Computed values

When RuCo2Cu [Cm] ((100) biaxial strain, ε = +3%) is calculated with r²SCAN, the magnetic moment per atom is 1.25 μB per atom.

We ran r2SCAN+D3(BJ) on WMo3S6Se2 [Pm] (uniaxial [010] strain of -0.5%) and found that its a-axis lattice constant is 5.548 angstrom, its b lattice parameter is 3.187 angstrom, its c is 12.55 angstrom, its volumetric mass density is 6.152 g/cm3, its average distance from each atom to its closest neighbor is 2.418 angstrom and its minimum first-shell coordination distance d_min of Se is 2.518 angstrom.

We ran HSE06 on Al2PSb [R3m] (at 2 GPa) and found that its calculated band gap is 1.03 eV.

We ran vdW-DF-cx on PdNiSi [F-43m] and found that its calculated band gap is 0.00 eV.

When Rb5MnGe8 [R-3m] is calculated with PBE, the highest spin moment of any atom is 3.610 Bohr magnetons.

We ran HSEsol on an isolated sheet of hafnium(IV) selenide (in the HfS2 lattice) and found that its valence band maximum below the vacuum level is 5.79 eV.

We ran LAK on Mg2Co3Fe3C2 [P-4m2] (remark: doubtful: it includes the strain energy of another functional's geometry) and found that its enthalpy of formation is 0.21 eV per atom.

We ran PBE on bismuth vanadium tetraoxide [Cmmm] and found that its V/N is 13.1 Å³/atom. In experiments on BiVO4 (Pbcn), the volume is 13.44 Å³/atom (diffraction).

We ran PBE on zinc-blende aluminum monophosphide [F-43m] ((001) biaxial strain, ε = -1.6%) and found that its conduction-band effective mass is 0.33 m0.

When spinel MnIn2O4 ((001) biaxial strain, ε = -0.75%) is calculated with PBE (remark: without LO-TO splitting), the top zone-centre optical mode is 530 cm^-1.

When Ta2O5 [C2/m] (+2% biaxial strain in the (100) plane) is calculated with PBE0, the calculated lowest direct bandgap is 5.476 eV. Measurements on unstrained Ta2O5 (Amm2) find a band gap of 4.0 eV (powder, diffuse reflectance).

We ran PBEsol on KInP2S7 [C2] and found that its conduction-band effective mass is 1.31 m0.

When KLiTa2O6 [R3] is calculated with PBE, the enthalpy of formation is -2.78 eV per atom.

When an isolated sheet of MoSSe is calculated with HSEsol, the calculated lowest direct bandgap is 2.244 eV.

We ran PBEsol on Cu6InSn [P4/mmm] and found that its V/N is 13.8 Å³/atom.

When rutile hafnium(IV) oxide [P42/mnm] is calculated with GW (G₀W₀@PBE), the calculated lowest direct bandgap is 5.690 eV. Experimentally, HfO2 (phase not stated) has a smallest direct gap of 5.9 eV.

When SrMgTi2O6 [I4mm] is calculated with r²SCAN, the volumetric mass density is 3.978 g/cm3, the average distance from each atom to its closest neighbor is 1.939 angstrom, the a-axis lattice constant is 5.350 angstrom, the c is 8.856 angstrom and the average nearest-neighbor distance at the 12-coordinate Mg site is 2.669 angstrom.

When Cu2InAlO4 [C2/m] (+0.5% biaxial strain in the (010) plane) is calculated with PET-OMat-S (machine-learned potential), the strain energy is 0.554 meV atom⁻¹ and the direction-averaged in-plane stress σip (positive for tension) is 1.502 GPa.

We ran SevenNet-l3i5 (machine-learned potential) on Co5Ni3Ge4 [Pmm2] (remark: doubtful: it relaxed to a cell whose proportions differ from the given one's by over 8%) and found that its enthalpy of formation is -0.21 eV per atom.

We ran LDA on rock-salt thallium monobromide (uniaxial [001] strain of +2.4%) and found that its calculated lowest direct bandgap is 1.811 eV. Experimentally, unstrained TlBr (Pm-3m) has a smallest direct gap of 3.05 eV (optical).

We ran PBE on BaSrMg4Bi4 [P-3m1] (-1.2% uniaxial strain along [1-100]) and found that its conduction-band effective mass is 0.04 m0.

We ran SevenNet-0+D3(BJ) (machine-learned potential) on InGa7S8 [P3m1] and found that its G_VRH is 15.83 GPa, its modulus of elasticity (Hill average) is 40.91 GPa, its stiffness matrix element C11 is 82.99 GPa, its stiffness matrix element C12 is 37.51 GPa, its stiffness matrix element C13 is 8.81 GPa and its stiffness matrix element C33 is 44.62 GPa.

We ran PW91 on NbTi3Si4 [Pmmm] (remark: doubtful: it includes the strain energy of another functional's geometry) and found that its enthalpy of formation is -0.45 eV per atom.

When ZrPbS [P4/nmm] ((001) biaxial strain, ε = -4.5%) is calculated with r2SCAN+rVV10 (remark: doubtful: it includes the strain energy of another functional's geometry), the strain energy is 89.68 meV atom⁻¹.

When Ga2CS [P3m1] ((0001) biaxial strain, ε = +1%) is calculated with LDA, the V/N is 15.7 Å³/atom.

We ran r²SCAN on Pb3Si5 [Pmm2] (-1% uniaxial strain along [100]) and found that its V/N is 26.8 Å³/atom.

When alpha-caesium lead triiodide is calculated with RPBE, the G_VRH is 5.88 GPa, the modulus of elasticity (Hill average) is 15.19 GPa, the stiffness matrix element C11 is 27.28 GPa, the stiffness matrix element C12 is 4.68 GPa and the stiffness matrix element C44 is 3.67 GPa.

When rock-salt NbC [Fm-3m] is calculated with LDA, the density of states within about 0.2 eV of the Fermi energy is 0.352 states/eV per atom and the Fermi velocity averaged over the Fermi surface is 8.299 10⁵ m/s.

When an isolated sheet of W2Se3S (under an in-plane biaxial strain of -1%) is calculated with GFN1-xTB (tight binding) (remark: without LO-TO splitting), the top zone-centre optical mode is 409 cm^-1.

When SbTaC2 [P63mc] (on the lattice of SbVC2) is calculated with LDA, the density of states within about 0.2 eV of the Fermi energy is 0.412 states/eV per atom.

We ran PBE on YGa2AlN4 [Pm] and found that its conduction-band effective mass is 0.22 m0.

We ran LDA on GeSiCSn [Cm] (P = 10 GPa) and found that its V/N is 16.1 Å³/atom.